Computed values

1. ordered PbHf0.5Ti0.5O3 (#25), +1% biaxial strain in the (001) plane: PBEsol strain normal to the (001) plane -1.189 %
2. ordered Mg0.125Zn0.875Te (#6): PBE mean electron effective mass 0.10 electron masses
3. PbFe2HfO6 (R3): HSE03 net magnetic moment 0.00 μB per atom
4. Li2InBiS4 (#12): mBJ hole mass (harmonic mean over directions) 0.684 m_e
5. MgZn4S5 (I-4m2): PBEsol mean electron effective mass 0.17 electron masses
6. Co3Ni5Si3Ge (#6), +1.12% shear strain between [001] and [100]: TPSS density of states within about 0.4 eV of the Fermi level 0.622 states/eV per atom
7. ordered Zr0.5Hf0.5O2 (#11), at 6 GPa: HSE06@PBE calculated band gap 6.29 eV
8. AgNO2 (#44), +1.2% uniaxial strain along [100]: rVV10 calculated band gap 1.25 eV
9. ordered W0.75Mo0.25S1.75Te0.25, 2D sheet, +1.2% biaxial strain in its plane: PBE (remark: doubtful) electron affinity 3.82 eV
10. orthorhombic LaTaO4, at 6 GPa: PBEsol lattice constant a 3.925 Å, lattice constant b 14.26 Å, lattice constant c 5.535 Å, density 8.227 g/cm³, mean distance to the nearest neighbour 2.002 Å, mean distance from the La site to its 7 nearest neighbours 2.497 Å [expt.: LaTaO4 (Cmc21): a = 3.948, b = 14.688, c = 5.679 Å (diffraction, on the paper's own axes)]
11. MnInO3 (#146), at 4 GPa: r²SCAN largest spin moment on one atom 3.937 μB [expt.: MnInO3 (hexagonal manganite, P63cm) at ambient pressure: ordered moment = 3.25 μB (for Mn, 1.5 K, neutron powder diffraction)]
12. PBr3 (#173), -0.5% biaxial strain in the (0001) plane: rev-vdW-DF2 volume 32.1 Å³ per atom
13. ordered Cd0.5Zn0.5O (#156), -3% uniaxial strain along [0001], other dimensions held: PBEsol mean distance to the nearest neighbour 2.021 Å, shortest distance from O to its first shell of neighbours 1.926 Å, longest distance from O to its first shell of neighbours 2.181 Å
14. Sr2AlNbO6 (P4/mmm), -0.75% uniaxial strain along [100]: HSE06@PBE calculated band gap 2.49 eV
15. SrCu2O3 (#65), at 4.5 GPa: r²SCAN lowest optical phonon at the zone centre (negative if imaginary) 132.9 cm⁻¹
16. Sn2HfGeAs4 (#8): PBE volume 30.0 Å³ per atom